With diffusion Monte Carlo on cohesion (with LDA's fixed nodes), we obtain for K$_5$Sc$_3$F$_{14}$ (space group #128) a DMC atomization energy per atom of 4.99 eV per atom.

With r2SCAN, we obtain for TaOs$_3$ (space group #194) a net magnetic moment μ of 0.00 Bohr magnetons per atom.

With r2SCAN+rVV10, we obtain for RbHgSb (space group P63/mmc) a net magnetic moment μ of 0.00 Bohr magnetons per atom.

Calculations on B2 ZrRu (space group #221) with r2SCAN yield a rigidity modulus of 89 GPa and a tensile modulus of 231 GPa.

With r2SCAN+U, we obtain for ZnCrO(AsO$_4$) (space group #15) a maximum local magnetic moment of 2.36 μB, a magnetisation μ$_{0M}$ of 0.00 T and a magnetic energy difference ΔE = E$_{other}$ − E$_{FM}$ (lowest-energy other order) of -16 meV per magnetic atom.

Calculations on Y$_5$Ru$_{19}$P$_{12}$ (space group #189) with r2SCAN yield a net magnetic moment μ of 0.00 Bohr magnetons per atom.

With r2SCAN, we obtain for epsilon-Co$_3$N a maximum local magnetic moment of 1.35 μB, a magnetisation μ$_{0M}$ of 0.00 T, an absolute value of the spin polarization at E$_F$ of 0.00 % and a magnetic energy difference ΔE = E$_{other}$ − E$_{FM}$ (lowest-energy other order) of -21 meV per magnetic atom.

Calculations on a (310)-oriented Sc$_5$Se$_2$ surface (space group #15) with r2SCAN yield a γ$_{surf}$ of 1.04 J/m².

Calculations on NaBeAsO$_4$ (space group #82) with r2SCAN yield an atomic volume of 12.0 Å3/atom.

Calculations on BaZn(CO$_3$)F$_2$ (space group #176) with r2SCAN yield an atomic volume of 12.5 Å3/atom. Experimentally, BaZn(CO3)F2 (P63/m) has a volume of 12.56 Å³/atom (diffraction).

Calculations on V2RuPt (space group Cmmm) with PBEsol+DMFT at 600 K with a fixed double counting, paramagnetic yield a theoretical paramagnetic-phase band gap from dynamical mean-field theory of 0.0 eV, a mass enhancement m*/m from DFT+DMFT of 1.27, a γ per formula unit (DMFT) of 8.1 mJ/(mol K²), an instantaneous local moment from dynamical mean-field theory of 1.897 μB and a long-lived local magnetic moment (DMFT) of 0.28 μB.

Calculations on the (110) surface of Ca5Ga2Sb6 (space group Pbam) with r2SCAN+rVV10 yield a γ$_{surf}$ of 0.69 J/m².

Calculations on BiMgO3 (space group R3) with r2SCAN yield a K$_0$ of 123 GPa.

Calculations on the (12-38) surface of BaSn3S4 (space group R-3m) with r2SCAN+rVV10 yield a γ$_{surf}$ of 0.31 J/m².

With HSE06 with spin-orbit coupling, we obtain for Ta$_2$Te$_3$ (space group #12) a HSE06 band gap reduction due to spin-orbit coupling of 0.00 eV and an E$_g$ (HSE06, no SOC) of 0.00 eV.

With PBEsol, we obtain for a (111)-oriented BaN$_2$ surface (space group #15) a γ$_{surf}$ of 0.43 J/m².

With r2SCAN+U+rVV10, we obtain for Ca$_2$Cu$_2$O$_5$ (space group #33) a net magnetic moment μ of 0.00 Bohr magnetons per atom.

Calculations on Zn$_2$As$_2$O$_7$ (space group #12) with r2SCAN yield an atomic volume of 11.9 Å3/atom. Experimentally, Zn2As2O7 (C2/c) has a volume of 12.13 Å³/atom (240 K, diffraction).

Calculations on a (10$\bar{1}$7)-oriented LiYS$_2$ surface (space group #166) with r2SCAN+rVV10 yield a γ$_{surf}$ of 0.64 J/m².

Calculations on fluorite NpO$_2$ with r2SCAN yield a net magnetic moment μ of 1.00 Bohr magnetons per atom.

Calculations on SeO2 (space group P42/mbc) with HSE06 yield a theoretical band-gap energy of 5.07 eV.

Calculations on HfTa$_2$C$_3$ (space group #71) with r2SCAN yield a crystallographic density D$_x$ of 13.87 g/cm³, an energy above the convex hull of competing phases of 4 meV/atom, a cohesive energy of 8.37 eV per atom and a total density of states (TDOS) at E$_F$ of 0.26 per eV per atom.

Calculations on Fe$_2$Co$_3$Si (space group #164) with r2SCAN yield a rigidity modulus of 122 GPa and a tensile modulus of 308 GPa.

Calculations on a (100)-oriented Li$_3$BiO$_4$ surface (space group #13) with r2SCAN yield an ionization potential of 4.89 eV.

With r2SCAN, we obtain for UMg$_3$Ni$_8$ (space group #160) a K$_0$ of 140 GPa.

Calculations on BiZrO$_4$ (space group #2) with r2SCAN yield an average discharge voltage to a 1.5 V cutoff vs. Li metal of 2.32 V, a Li storage capacity down to 1.5 V of 294 mAh/g, a ΔV/V (Li half-cell, discharged to 1.5 V) of 58 % and a proportion of total capacity available from complete Bi reduction of 100 %.

With r2SCAN+rVV10, we obtain for Y$_2$TiSnO$_7$ (space group #74) a K$_0$ of 198 GPa.

Calculations on Rb$_2$Mg$_2$S$_3$ (space group #12) with r2SCAN+rVV10 yield an E$_f$ of -1.56 eV per atom.

With r2SCAN, we obtain for stannite-type CuZn$_2$GaSe$_4$ a net magnetic moment μ of 0.00 Bohr magnetons per atom.

With r2SCAN+U, we obtain for LiV3O3F7 (space group P1) an atomic volume of 11.9 Å3/atom.

With r2SCAN+rVV10, we obtain for CaCuSb (space group P63/mmc) a rigidity modulus of 41.1 GPa and a tensile modulus of 101 GPa.

With r2SCAN, we obtain for LaNiGa (space group P21/c) an E$_f$ of -0.61 eV per atom.